First-principles data

Pb₃Cd₂Se₅ (No. 12), +1% (001) biaxial strain by r2SCAN → volume 27.3 Å³/atom
cubic indium nitride by PET-OMat-S (machine-learned potential) → volume 16.1 Å³/atom; vs observed: InN (P63mc): volume = 15.39 Å³/atom (diffraction)
B₆N₅Sb (No. 8) by PBE+D3 → volume 12.8 Å³/atom
Li₂In (No. 63) by PW91 → volume 18.9 Å³/atom
Zn2SnGeN4 (Pc), +1% uniaxial strain along [100] by PBEsol → volume 12.4 Å³/atom
zeta′-Au₅Sn by PET-OMat-S (machine-learned potential) → volume 18.9 Å³/atom; vs observed: volume = 17.88 Å³/atom (diffraction)
ZrPtS₄ (No. 10), +0.8% (100) biaxial strain by PBE+D3(BJ)-ATM → volume 20.2 Å³/atom
Ba₂SrTi₃O₉ (No. 8) by rigid-ion Morse (force field) (remark: doubtful) → volume 12.6 Å³/atom